formula, space group, case, method, volume [Å³/atom], experiment
NiSn(OH)6, R3, -, r²SCAN+U+rVV10, 8.1, -
Bi1 I2 La1 O2, P4mm, -, HSE06+D3, 23.9, -
In1 K1 S4 Sn1, P21/m, -, DFT-PBE, 27.7, -
Cd1 Ni4 Zr1, F-43m, -, DFT-r2SCAN, 13.3, -
Cl12 Mn7, P-3m1, -, r²SCAN+U+rVV10, 22.6, -
Na2MnF6, P-31m, -, r²SCAN+U+rVV10, 12.0, -
Lu1 Na1 O2, R-3m, -, DFT-PBE, 13.5, -
Mg1 Ni1, Pm-3m, NSP calculation, DFT-r2SCAN, 13.7, -
caesium tetrachlorogallate, P4/nbm, -, DFT-PBE, 50.5, CsGaCl4 (Pnma): volume = 31.91 Å³/atom (diffraction)
F7 Li2 Rh1, C2/c, -, DFT-r2SCAN, 13.1, -
Cd1 Na1 P1, P63/mmc, -, DFT-r2SCAN, 22.6, -
Hf2ZrO6, Pmn21, -, DFT-r2SCAN, 11.2, -